Calculated properties

| Crystal | Symmetry | System | Functional | Result | observed |
|---|---|---|---|---|---|
| CaZn<sub>2</sub>Sb<sub>2</sub> | P-3m1 | pressurized to 6 GPa | DFT (PBE) | calculated band gap 0.00 eV | CaZn2Sb2 (P-3m1) at ambient pressure: band gap 0.26 eV (polycrystal, thermal gap from the Seebeck maximum) |
| InAl2NAs2 | I-4m2 | - | DFT (PBEsol) | lattice constant a 3.842 Å; lattice constant c 15.42 Å; density 4.854 g/cm³; mean distance to the nearest neighbour 2.254 Å | - |
| InAl<sub>2</sub>P<sub>3</sub> | I-4m2 | - | r2SCAN meta-GGA | electron effective mass 0.33 electron masses | - |
| α-Mg<sub>3</sub>Sb<sub>2</sub> | - | - | revTPSS | calculated smallest direct gap 1.298 eV | - |
| A15 V<sub>3</sub>Ir | Pm-3n | - | r2SCAN meta-GGA | phonon-limited resistivity at 300 K 16.3 μΩ cm | - |
| Au<sub>2</sub>AgIn | P3m1 | - | r2SCAN meta-GGA | resistivity from phonons at 300 K (in the basal plane) 15.76 μΩ cm; resistivity from phonons at 300 K (along c) 13.54 μΩ cm; electron-phonon coupling constant λ 0.544; electrons' mean free path at 300 K 9.493 nm | - |
| VTaC<sub>2</sub> | P-6m2 | - | r2SCAN meta-GGA | calculated band gap 0.00 eV | - |
| SrCa<sub>3</sub>F<sub>8</sub> | Pm-3m | - | PET-OMAD-S (machine-learned potential) | shear modulus (Hill average) 41.13 GPa; Young's modulus (Hill average) 105.9 GPa; highest zone-centre vibration of the computed cell 388.4 cm⁻¹; energy of mixing from CaF2 and SrF2 in the Fm-3m structure 11.08 meV/atom; Poisson's ratio (Hill average) 0.287; longitudinal speed of sound in a polycrystal 6.205 km/s | - |